Computed values

formula	symmetry	system	method	remark	theoretical band gap [eV]	experiment
Al₂InAs₃	I-4m2, No. 119	-	HSE06@PBE	-	1.8	-
Si₂GeO₆	C222, No. 21	-	LAK	-	5.2	-
VGeH	P-6m2, No. 187	-	MS2	-	0.0	-
(10-10) 4H-SiC surface	-	d_slab = 10.7 Å, hydrogen termination	PBE0@PBE	-	4.2	bulk SiC (4H, P63mc): band gap 3.23 eV (indirect)
NaCuO	I4/mmm	-	PBEsol+U	-	1.6	-
AgSO₃F	C2/m, No. 12	ultrathin sheet, 1 layer thick	HSE06@PBE	-	4.1	-
AlTi₄Si₄Ge₃	C2, No. 5	-	PW91	-	0.0	-
(0 0 1) monoclinic Cr₃Te₄ surface	-	18.4 Å slab	r2SCAN	-	0.0	-
brucite-type CdH₂O₂	-	ultrathin sheet, 3 layers thick	HSE06@PBE	-	3.5	CdH2O2 (P-3m1): band gap 4.45 eV (nanostructure, 40 nm, optical absorption)
ZrHf₂Se₃S₃	-	ultrathin sheet	HSE06@PBE	-	1.6	-
ZrHfGe₂O₈	I-4, No. 82	-	HSE06@PBE	-	5.9	-
(0 1 0) Zn₂Cd₂Se₃Te surface	Cm, No. 8	6.3 Å slab	PBEsol	-	1.8	-
BiSb₃Te₆	Cm, No. 8	ultrathin sheet, 1 layer thick	HSEsol	-	1.1	bulk BiSb3Te6 (alloy, R-3m): band gap 0.17 eV (FTIR absorption edge)
(11-20) NiMnSeTe surface	P3m1, No. 156	7.8 Å slab	r2SCAN	doubtful	0.0	-
Ruddlesden-Popper ZrBa₂O₄	-	-	r2SCAN	-	3.6	-
(1 1 0) TaTe₄ surface	P4/mcc, No. 124	13.8 Å slab	HSEsol	-	0.0	bulk TaTe4 (P4/mcc): band gap 0 eV (metallic, no gap)
(10-10) InAl₅Sb₆ surface	P31m, No. 157	6.5 Å slab	r2SCAN	-	0.7	-
TaCu₃SeS₃	R3m, No. 160	-	rSCAN	-	2.0	-
CuZnF₄	I4/mcm, No. 140	-	HSE06	-	5.0	-
(11-20) 2H-GaP surface	-	11.6 Å slab	revPBE	-	1.6	GaP (P63mc): band gap 2.19 eV (nanostructure, film, 10 K, photoluminescence excitation)
α-cristobalite GeO2	P41212	(100) surface, 9.9 Å film	HSE06	-	5.0	bulk GeO2 (rutile, P42/mnm): optical gap 5.35 eV (direct-allowed transition)
(11-20) Hg₅Se₂Te₃ surface	R3m, No. 160	9.0 Å slab	PBEsol	-	0.6	-
(1 1 0) CuCoFe₂ surface	Pmmm, No. 47	4.2 Å slab	PBEsol	-	0.0	-
ZrSnGeSiO8	Pm	-	GW (G0W0@PBEsol)	-	3.7	-